MgZn2O3 (P6_3mc, #186) was studied in DFT-r2SCAN, where its average volume per atom equals 12 Å³ per atom.
Experiment gives SbFeO2F2 (C2/c) at ambient pressure a volume of 13.15 Å³/atom (293 K, diffraction). Within PET-OMat-S (machine-learned potential), SbFeO2F2 (C2/c, #15) (at 4 GPa) is found to have an average volume per atom of 13 Å³ per atom.
Hf4WC5 (R-3m, #166) (+2.4% uniaxial strain along [0001]) was studied in DFT-PBEsol, where its average volume per atom equals 12 Å³ per atom.
Zr9Co2P4 (P4/mbm) was studied in DFT-PBE, where its average volume per atom equals 18 Å³ per atom.
Within DFT-PBE, SrAl2PbO6 (R32, #155) is found to have an average volume per atom of 11 Å³ per atom.
Within DFT-PBEsol, YbHfWO6 (P4mm, #99) is found to have an average volume per atom of 13 Å³ per atom.
TaMo (Pm-3m, #221) was studied in EAM (force field), where its average volume per atom equals 17 Å³ per atom.
Within SevenNet-l3i5+D3(BJ) (machine-learned potential), ordered MgSn0.5Ge0.5O3 (R3, #146) is found to have an average volume per atom of 11 Å³ per atom.